Simulation summary

Calculations on B3 zinc oxide with HISS yield a calculated E_gap of 3.35 eV. Measurements on ZnO (F-43m) find a band gap of 3.27 eV (zinc blende).
With PBEsol+U, we obtain for Cs4RbCuO2Te (P4/mmm) (+3.38% shear strain between [110] and [001]) a calculated E_gap of 0.99 eV.
Calculations on BaMg2O3 (Immm) with rev-vdW-DF2 yield a calculated E_gap of 3.24 eV.
Calculations on lithium niobate-type magnesium titanate with revTPSS yield a calculated E_gap of 3.54 eV. Measurements on MgTiO3 (R-3) find a band gap of 3.7 eV (298 K).
Calculations on HfWSi (Fmmm) with DFT-r2SCAN yield a calculated E_gap of 0.00 eV.
With HISS, we obtain for ZrScRh10 (C2/m) (-2.25% uniaxial strain along [100]) a calculated E_gap of 0.00 eV.
Calculations on titanium(IV) nitride (R-3m) with r²SCAN0 yield a calculated E_gap of 1.48 eV. Experiment gives Ti3N4 (phase not stated) an optical gap of 0.93 eV.
Calculations on TiNbCN (P4/mmm) with BEEF-vdW yield a calculated E_gap of 0.00 eV.
With HSE06+D3(BJ), we obtain for B1 cadmium oxide a calculated E_gap of 0.98 eV. When CdO (Fm-3m) is measured, the optical gap is 2.5 eV (direct).
Calculations on lead telluride (P21/m) (at 1.5 GPa) with DFT-HSE06 yield a calculated E_gap of 1.11 eV. Experiment gives PbTe (phase not stated) at ambient pressure a band gap of 0.3 eV (thermal gap from high-temperature conductivity, approximate, intrinsic conductivity slope).
With rVV10, we obtain for BiTeF (P3m1) (+1.6% strain along the [11-20] axis, no transverse cell relaxation) a calculated E_gap of 0.94 eV.
Calculations on CdSiF6 (R-3) ((10-10)-plane biaxial strain: -2%) with DFT-HSE06 yield a calculated E_gap of 7.49 eV.
Calculations on K3H2F (P-3m1) with evGW0@r²SCAN yield a calculated E_gap of 6.84 eV.
With DFT (LDA), we obtain for RbInO2 (R3m) a calculated E_gap of 2.07 eV.
Calculations on ScPt2Ga (I4/mmm) with DFT-r2SCAN yield a calculated E_gap of 0.00 eV.
With DFT-HSE06, we obtain for Pb5SiC2 (R3m) a calculated E_gap of 0.00 eV.
With HSE06+D3(BJ), we obtain for Bi2SbAsSe2Te4 (Pm) a calculated E_gap of 0.39 eV.
Calculations on AuGeP (R3m) with BEEF-vdW yield a calculated E_gap of 0.90 eV.
Calculations on RhTeS2 (C2/m) ((001)-plane biaxial strain: +0.8%) with r²SCAN+SOC yield a calculated E_gap of 0.00 eV.
Calculations on LiZrRuSb (F-43m) with DD-r²SCANH yield a calculated E_gap of 1.76 eV.
Calculations on aluminum niobate (F-43m) with AM05 yield a calculated E_gap of 4.97 eV.
Calculations on Rb2TlI3 (Immm) ((001)-plane biaxial strain: +0.75%) with HISS+SOC yield a calculated E_gap of 3.79 eV.
With DFT-HSE06, we obtain for AlInGa2As3Sb (Amm2) (+3% biaxial strain in the (001) plane) a calculated E_gap of 0.34 eV.
With DFT-r2SCAN, we obtain for cubic magnesium silicide (at 3 GPa) a calculated E_gap of 0.39 eV. Measurements on Mg2Si (Fm-3m) at ambient pressure find a band gap of 0.77 eV (extrapolated to 0 K).